Calculated properties

Formula & Space group & Case & experiment & Method & Remark & Result \\
\hline
Na3TeH & P6_3/mmc & I_{Te} defect, site fraction 1/6 & - & mBJ & - & calculated widest gap near the Fermi level 3.792 eV; calculated gap between filled and empty levels 0.000 eV \\
akimotoite (magnesium metasilicate) & - & Cr_{Mg} defect, site fraction 1/8 & undoped MgSiO3 (enstatite, Pbca): band gap = 8.8 eV (300 K, normal-incidence specular reflectance) & hybrid DFT (HSE06) & doubtful & calculated widest gap near the Fermi level 3.420 eV \\
SnPb3Te4 & R-3m & Sb_{Te} defect (next to 3 Pb and 3 Sn), site fraction 1/16 & - & hybrid DFT (HSE06) & doubtful: the cells may differ in a second way, such as a distortion that only some of them made, so their differences needn't come from the stated change & calculated widest gap near the Fermi level 0.678 eV; calculated gap between filled and empty levels 0.000 eV \\
CsCuCdSe2 & C2/m & neutral Cs vacancy, 30-atom cell & - & hybrid DFT (HSE06) & - & calculated widest gap near the Fermi level 2.555 eV; calculated gap between filled and empty levels 0.000 eV \\
Rb5H3Cl2 & C2/m & neutral Vac_{Cl} defect, 30 atoms per supercell & - & DFT-PBEsol & - & calculated widest gap near the Fermi level 1.807 eV; calculated gap between filled and empty levels 0.308 eV \\
Ga5InP2As4 & Cm & - & - & DFT-PBEsol & - & calculated widest gap near the Fermi level 0.505 eV; calculated gap between filled and empty levels 0.505 eV \\
Bi2BaO6 & Fddd & W_{Bi} defect, site fraction 1/8 & undoped Bi2BaO6 (PbSb2O6 type, P-31m): band gap = 1.93 eV & DFT-PBEsol & - & calculated widest gap near the Fermi level 1.145 eV; calculated gap between filled and empty levels 0.000 eV \\
ZrMoO4 & I41/amd & V substituting for Zr, 1 in 4 & - & DFT (r2SCAN) & - & calculated widest gap near the Fermi level 1.251 eV; calculated gap between filled and empty levels 0.000 eV \\
zinc-blende ZnTe & - & Co_{Zn} defect, site fraction 1/27 & undoped ZnTe (cubic, F-43m): band gap = 2.25 eV (300 K) & hybrid DFT (HSE06) & doubtful: the step to a band edge, which was taken from another method's bands, may not hold here & calculated widest gap near the Fermi level 2.028 eV; calculated gap between filled and empty levels 2.028 eV \\
ZnCd6MgSe8 & I-4m2 & neutral Vac_{Cd} defect, 32 atoms per supercell & - & r²SCAN+D3(BJ)-ATM & doubtful: the moment doesn't fit the electron count, so bands are partly filled on this k-mesh & calculated widest gap near the Fermi level 1.295 eV; calculated gap between filled and empty levels 0.000 eV \\
monoclinic Cu2SiS3 & Cc & Ag_{Si} defect, site fraction 1/6 & undoped Cu2SiS3 (Cc): band gap = 2.56 eV (powder) & hybrid DFT (HSE06) & - & calculated widest gap near the Fermi level 1.988 eV; calculated gap between filled and empty levels 0.000 eV \\
Mg2AgO6I & R3 & neutral Mg interstitial, 40-atom cell & - & hybrid DFT (HSE06) & doubtful & calculated widest gap near the Fermi level 1.792 eV \\
SnLi2GeS4 & Cm & neutral Vac_{S} defect (site 1 of 3), 32 atoms per supercell & - & hybrid DFT (HSE06) & - & calculated widest gap near the Fermi level 2.444 eV; calculated gap between filled and empty levels 2.444 eV \\
RbLaSiC4N8 & I-4 & neutral N vacancy (3-fold site), 30-atom cell & - & DFT (r2SCAN) & - & calculated widest gap near the Fermi level 2.922 eV; calculated gap between filled and empty levels 0.867 eV \\
cesium zirconate & Cmcm & Sc_{Zr} defect, site fraction 1/6 & - & hybrid DFT (HSE06) & - & calculated widest gap near the Fermi level 3.637 eV; calculated gap between filled and empty levels 1.599 eV; net spin moment of the cell 1 μB; largest spin moment on one atom 0.842 μB \\
Ga4Al4AsSb7 & P1 & - & - & hybrid DFT (HSE06) & - & calculated widest gap near the Fermi level 1.035 eV; calculated gap between filled and empty levels 1.035 eV \\
hexagonal WSi2 & P6222 & - & WSi2 (hexagonal, P6222): band gap = 0.4 eV (film, resistivity vs temperature) & revM06 & - & calculated widest gap near the Fermi level 1.876 eV; calculated gap between filled and empty levels 1.876 eV \\
magnesium cyanamide & R-3m & Cr_{Mg} defect, site fraction 1/16 & - & DFT (r2SCAN) & - & calculated widest gap near the Fermi level 1.993 eV; calculated gap between filled and empty levels 0.000 eV \\
chalcopyrite cadmium silicon phosphide & - & Mn_{Si} defect, site fraction 1/10 & undoped CdSiP2 (chalcopyrite, I-42d): band gap = 2.1 eV (77 K, pseudodirect) & DFT (LDA) & - & calculated widest gap near the Fermi level 0.233 eV; calculated gap between filled and empty levels 0.000 eV \\
Cd5HgS2Se4 & P3 & Sb substituting for S (next to 3 Cd and 1 Hg), 16.7% Sb & - & RS-DDH & doubtful: the k-mesh, or the interpolation on it, may be too coarse & calculated widest gap near the Fermi level 0.523 eV; calculated gap between filled and empty levels 0.523 eV \\
In2Ba3O6 & I4/mmm & - & band gap = 2.8 eV (tetragonal, powder) & hybrid DFT (HSE06) & - & calculated widest gap near the Fermi level 2.097 eV; calculated gap between filled and empty levels 2.097 eV \\
In4TlI5 & Immm & neutral In_{i} defect, 30 atoms per supercell & - & DFT (r2SCAN) & doubtful: the cells may differ in a second way, such as a distortion that only some of them made, so their differences needn't come from the stated change & calculated widest gap near the Fermi level 1.393 eV; calculated gap between filled and empty levels 0.000 eV \\
wolframite-type magnesium molybdate & P2/c & - & MgMoO4 (C2/m): band gap = 4.97 eV (single crystal, optical absorption edge) & N12-SX & - & calculated widest gap near the Fermi level 4.125 eV; calculated gap between filled and empty levels 4.125 eV \\
cubic perovskite strontium metasilicate & - & Re_{Si} defect, site fraction 1/8 & - & DFT-PBEsol & doubtful & calculated widest gap near the Fermi level 1.402 eV \\
AlGa3P2As2 & Fmm2 & neutral Vac_{Ga} defect (site 1 of 2), 32 atoms per supercell & - & DFT-PBEsol & - & calculated widest gap near the Fermi level 0.909 eV; calculated gap between filled and empty levels 0.000 eV \\
Be2SSe & P-4m2 & P substituting for S, 1 in 16 & - & hybrid DFT (HSE06) & - & calculated widest gap near the Fermi level 2.261 eV; calculated gap between filled and empty levels 0.766 eV; net spin moment of the cell 1 μB; largest spin moment on one atom 0.312 μB \\
tin disulfide & I-42d & Sb_{Sn} defect, site fraction 1/10 & SnS2 (P-3m1): band gap = 2.28 eV (single crystal, p-type, halogen-free vapor transport, 5% excess sulfur) & DD-r²SCANH & doubtful & calculated widest gap near the Fermi level 1.491 eV \\
BiBaLi & P4/nmm & neutral Vac_{Li} defect, 24 atoms per supercell & - & DFT (r2SCAN) & - & calculated widest gap near the Fermi level 0.583 eV; calculated gap between filled and empty levels 0.000 eV \\
La3SbO7 & Cmcm & - & - & hybrid DFT (HSE06) & - & calculated widest gap near the Fermi level 4.709 eV; calculated gap between filled and empty levels 4.709 eV \\
PtSn3S7Te & R3m & neutral Vac_{Sn} defect, 24 atoms per supercell & - & r²SCANh+SOC & - & calculated widest gap near the Fermi level 0.878 eV; calculated gap between filled and empty levels 0.878 eV \\
strontium aluminum niobate & Fm-3m & - & - & DD-RSH-CAM & - & calculated widest gap near the Fermi level 5.856 eV; calculated gap between filled and empty levels 5.856 eV \\
scheelite lanthanum niobate & - & As_{Nb} defect, site fraction 1/10 & LaNbO4 (C2/c): optical gap = 4.35 eV (from a fit that allows for excitons, at an unstated temperature, by diffuse reflectance, on a powder) & r²SCAN0 & - & calculated widest gap near the Fermi level 6.900 eV; calculated gap between filled and empty levels 6.900 eV \\